First-principles data

formula  symmetry  case  theory  volume [Å³ per atom]  expt.
MgCd2Hg2O5  P1  -  DFT (r2SCAN)  16  -
rhombohedral In1 O2 Rb1  R-3m, No. 166  -1.5% uniaxial deformation along [0001]  r2SCAN+rVV10  15  -
monoclinic Ba2 Sb2 Se5  P21/c, No. 14  -  MACE-MPA-0 (machine-learned potential)  34  -
tetragonal Cd1 Cs1 F4 Tl1  I4mm, No. 107  -  hybrid DFT (HSE06)  21  -
MgTlI3  P21/m  -  DFT (LDA)  34  -
Nb3Se2Te4  P3m1  -  DFT (LDA)  24  -
high-pressure clinoenstatite (magnesium metasilicate)  -  -  DFT (r2SCAN)  10  MgSiO3 (Pbca): volume = 10.41 Å³/atom (diffraction)
trigonal Al2 Fe7  P-3m1, No. 164  under biaxial strain of +3.6% in the (0001) plane  EAM (force field)  13  -